Calculated properties

With PBE+D3(BJ), we obtain for a 2D form of Mg₂CaCl₆ (space group No. 12) (2 layers) an electron affinity (EA) of 2.71 eV.
Calculations on the (001) rocksalt lead telluride surface (16.4 Å film) with DFT-LDA yield an electron affinity (EA) of 4.18 eV. In experiments on PbTe (Fm-3m), the electron affinity is 4.7 eV.
With DFT (PBE), we obtain for the (112̄0) SnPbGe₂ surface (space group No. 156) (4.5 Å film) an electron affinity (EA) of 4.22 eV.
With DFT (PBEsol), we obtain for the (010) ordered ZnS₀.₇₅Se₀.₂₅ surface (space group No. 8) (7.7 Å film) an electron affinity (EA) of 3.53 eV.
Calculations on a Te_I center in a sheet of NbS₂I₂ (8.33% Te) with DFT (PBEsol) yield an electron affinity (EA) of 4.99 eV.
With DFT-LDA, we obtain for the (112̄0) ordered Mg₀.₅Zn₀.₅Te surface (space group No. 160) (4.4 Å film) an electron affinity (EA) of 3.35 eV.
With PBE+D3, we obtain for the (010) ordered Mg₀.₂₅Zn₀.₇₅O surface (space group No. 8) (8.1 Å film) an electron affinity (EA) of 4.12 eV.
Calculations on a 2D form of α-tin monoselenide (space group No. 62) (1 layer) with DFT-LDA yield an electron affinity (EA) of 3.72 eV. Experiment gives SnSe (orthorhombic (GeS-type, Pnma)) an electron affinity of 4.03 eV ((100) face, photoemission plus optical absorption).